How well do first-principles methods describe nickeline (NiAs) (P63/mmc)?

Band gap: calculated: rVV10 0.00 eV; revPBE+SOC 0.00 eV; r2SCAN+rVV10 0.00 eV; PBEsol 0.00 eV; PBE 0.00 eV; LDA 0.00 eV; TPSS 0.00 eV; revTPSS 0.00 eV; AM05 0.00 eV; vdW-DF-C09 0.00 eV; vdW-DF2 0.00 eV; HSE06 0.00 eV; r2SCAN 0.00 eV; RPBE+SOC 0.00 eV | experiment: 0 eV (niccolite, metallic, no gap)
Melting point: calculated: PBEsol 1164 K | experiment: 1241 K
Lattice constant c: calculated: PBE 5.047 Å; PBEsol 4.946 Å; r2SCAN 5.009 Å | experiment: 5.035 Å (NiAs type); 5.01 Å (NiAs type); 5.044 Å (B8_1)